First-principles data

| formula | space group | case | method | remark | result | measured |
|---|---|---|---|---|---|---|
| InAl6Sb7 | R3m, rhombohedral | - | RPBE | - | effective mass of electrons 0.06 m0 | - |
| NbTi3Si2Ge2 | Pm | +3% biaxial strain in the (001) plane | LDA | doubtful: it includes the strain energy of another functional's geometry | strain energy 32.87 meV atom⁻¹ | - |
| Hf2GeNbO8 | Pmm2, orthorhombic | - | PBEsol | - | volume per atom 11 A^3/atom | - |
| MgO | Pm-3n | - | PBEsol | - | static relative permittivity 5 | MgO (Fm-3m): static permittivity 9.8 (at 10 GHz) |
| VSnS4 | P2/m, monoclinic | - | PBE | not the ground state; doubtful: it includes the strain energy of another functional's geometry | ΔE_f -0.5 eV atom⁻¹ | - |
| ScInN2 | P4/mmm | - | PW91 | - | G_VRH 112.2 GPa; VRH Young's modulus 278.4 GPa; C11 357.9 GPa; C12 68.04 GPa; C13 121.5 GPa | - |
| Si2GeO6 | C2, monoclinic | - | LAK | - | calculated VBM–CBM gap 5.3 eV | - |
| In2Ge2O7 | Fd-3m | -1% biaxial strain in the (110) plane | r2SCAN | - | volume per atom 10 A^3/atom | unstrained In2Ge2O7 (C2/m): volume 12.54 Å³/atom (diffraction) |
| CsScMo2O8 | P-3m1, trigonal | - | PBE | - | G_VRH 15.10 GPa; VRH Young's modulus 37.21 GPa; C11 75.37 GPa; C12 32.43 GPa; C13 9.58 GPa | - |
| ordered Ge0.2Si0.8C | R3m, rhombohedral | - | SCAN | - | hole conductivity effective mass (directional harmonic mean) 0.490 m0 | - |
| Si2CGe | P-6m2 | at 2 GPa | rVV10 | - | cell parameter a 3.631 Å; c-axis length 7.057 Å; volumetric mass density 2.902 g/cm^3; average nearest-neighbor distance 2.096 Å; minimum first-shell coordination distance d_min of Ge 2.096 Å; first-shell Ge bond distance (max.) 2.096 Å | - |
| fluorite TiO2 | Fm-3m | - | LDA | - | ΔE_f -3.2 eV atom⁻¹ | TiO2 (P42/mnm): formation enthalpy -943.9 kJ/mol (298 K, CODATA review of thermochemical data) |
| ordered MgS0.6Te0.4 | I-4m2, tetragonal | - | r2SCAN | - | calculated VBM–CBM gap 2.5 eV | - |
| SrCo2P3 | P21/c, monoclinic | - | PBE | - | cell parameter a 8.437 Å; lattice parameter b 5.408 Å; c-axis length 10.24 Å; β angle of the conventional unit cell 109.9 deg | - |
| Hf3Si3N8 | R-3m, rhombohedral | - | PBE | - | effective mass of electrons 0.50 m0 | - |
| alpha-Ti | P63/mmc | - | PBE | - | Debye characteristic temperature from elastic data 393.1 K | Debye temperature 420 K (α, calorimetric) |
| ordered Sn0.75Ge0.25S2 | P2/m, monoclinic | on the lattice of Sn3GeSe8 | PBE+D3(BJ) | - | average nearest-neighbor distance 2.566 Å; average of the 3 shortest interatomic distances from the S site 2.601 Å | - |
| alpha-CsSnI3 | - | +1% uniaxial strain along [001] | r2SCAN | - | calculated minimum direct energy gap 0.492 eV | - |
| Ru2PtNiSi4 | Pm, monoclinic | - | PBE | - | ΔE_f -0.6 eV atom⁻¹ | - |
| ZrSeTe | R3m, rhombohedral | - | PBEsol | - | mean magnitude of the group velocity on the Fermi surface 2.403 10⁵ m/s | - |
| MgHg5Se3Te3 | P3m1 | - | PBEsol | doubtful: the k-mesh, or the interpolation on it, may be too coarse | polycrystalline transverse sound velocity 1.239 km/s; Debye characteristic temperature from elastic data 132.2 K | - |
| RbAuBr4 | P21/c, monoclinic | - | PET-OMat-S (machine-learned potential) | - | ΔE_f -0.9 eV atom⁻¹ | formation enthalpy -497.5 kJ/mol, or -0.8594 eV/atom (isoperibol solution calorimetry) |
| BiGaSe2Te | P3m1, trigonal | - | r2SCAN+D3(BJ) | - | volumetric mass density 6.928 g/cm^3; average nearest-neighbor distance 2.800 Å; cell parameter a 4.018 Å; average of the 6 shortest interatomic distances from the Bi site 2.965 Å | - |
| Eu6AgIn | P-6m2, hexagonal | - | r2SCAN | - | volume per atom 33 A^3/atom | - |
| CaH12O6Br2 | P321, trigonal | +1% uniaxial strain along [0001], other dimensions held | PBEsol | - | effective mass of electrons 0.40 m0 | - |
| ordered Sn0.5Si0.5O2 | Cmmm, orthorhombic | -0.5% biaxial strain in the (001) plane | GW (G0W0@PBE) | - | calculated VBM–CBM gap 4.2 eV | - |
| Hf3SnO8 | P2/m, monoclinic | at 3 GPa | LDA | - | calculated VBM–CBM gap 2.9 eV | - |
| Mo3VSe8 | Pmm2, orthorhombic | - | PBE+D2 | - | density of states N(E) averaged over approximately E_F ± 0.4 eV 0.284 states/eV per atom | - |
| CuAsSe2 | R3m, rhombohedral | - | PBEsol | - | cell parameter a 4.322 Å; c-axis length 17.12 Å; volumetric mass density 5.331 g/cm^3; average nearest-neighbor distance 2.396 Å; minimum Cu–neighbor distance d_min 2.404 Å | CuAsSe2 (R3m): a = 4.05, c = 19.72 Å (film, electron diffraction) |
| CoRhAl2 | P4/mmm | - | LDA | - | magnetic moment per atom 0.0 μ_B/atom | - |
| MoSTe | - | 2D form | PBE | - | average nearest-neighbor distance 2.534 Å; thickness between the outermost atoms 3.380 Å; cell parameter a 3.369 Å; average of the 6 shortest interatomic distances from the Mo site 2.582 Å | - |
| ordered SnS1.75Se0.25 | Cm, monoclinic | -1% uniaxial strain along [001] | PET-OMat-S+D3(BJ) (machine-learned potential) | - | volume per atom 23 A^3/atom | - |